formula; space group; case; method; remark; resistivity at 300 K [μΩ cm]; lab value
ordered YIn1.5Al1.5; Pmmm; -; r2SCAN; -; 13; -
ScZrNi4Al2; P-6m2; -; r2SCAN; -; 31; -
CdSnTe2; R-3m; in the unit cell of MgSnTe2; r2SCAN; -; 108; -
BaPd2P4; I4/mmm; -; PBEsol; -; 40; -
CaLaS2; P4/mmm; -; r2SCAN; -; 15; -
CoCuAl2; Cmme; in the unit cell of IrCuAl2; PBEsol; doubtful; 24; -
Zr2MgIn; Pmmm; on the lattice of Zr2ZnIn; PBEsol; -; 25; -
rock-salt titanium(III) nitride; Fm-3m; -; PBEsol; -; 14; resistivity 25 μΩ cm (bulk)
YInCu; I4mm; -; r2SCAN; -; 25; -
ZrZn2Ga; P4/mmm; -; PBEsol; -; 13; -
TaNbSi3C5; P3m1; -; PBEsol; -; 140; -
fluorite-type cobalt disilicide; -; +2% isotropic strain within the (001) plane; r2SCAN; -; 10; unstrained CoSi2 (fluorite, Fm-3m): resistivity 15 μΩ cm (298 K, approximate)
Hf3TaN4; Pmm2; uniaxial strain ε = +2.25% along [100]; PBEsol; -; 19; -
beta-lithium aluminide; -; +1.5% isotropic strain within the (110) plane; r2SCAN; -; 38; unstrained LiAl (Fd-3m): resistivity 21 μΩ cm (295 K)
BaZnAgGe2; I-4m2; -; PBEsol; -; 25; -
Hf4AsC2S; P-6m2; -; PBEsol; -; 24; -
Zr4C3N; P4/mmm; -; PBEsol; -; 19; -
Hf2Ge; I4/mcm; +3% uniaxial strain along [100]; r2SCAN; -; 25; unstrained Hf2Ge (I4/mcm): resistivity 40 μΩ cm (polycrystal, 293 K, four-probe)
NiSi2; Fm-3m; -2.25% biaxial strain in the (110) plane, other dimensions held; r2SCAN; -; 11; unstrained NiSi2 (Fm-3m): resistivity 50 μΩ cm (approximate value, silicide formed at 750 C)
Sc3ZnAl3Ge2; P-62m; -; r2SCAN; -; 42; -
LaNi2As2; P-3m1; on the lattice of SrNi2As2; PBEsol; -; 22; -
CoCuIn3; P3m1; +2% isotropic strain within the (11-20) plane; PBEsol; -; 12; -
Sc2GeTe; R3m; -; PBEsol; -; 32; -
Y3PdAg2; P-3m1; -; r2SCAN; -; 21; -
ordered Mg0.6Zn0.4; P-3m1; -; PBEsol; -; 9; -
ordered Zr1.5Ti0.5InC; P3m1; -; r2SCAN; -; 15; -
W2MoC3; Cm; -; PBEsol; -; 10; -
Nb2TaMo3; P4mm; -; PBEsol; -; 5; -
WMo2; Cmmm; -; PBEsol; -; 6; -
MoAl; P4/nmm; -; PBEsol; -; 15; -
Sc2SeP; P63/mmc; -; r2SCAN; -; 21; -
Pd3Zn; Pmmm; -; PBEsol; -; 9; -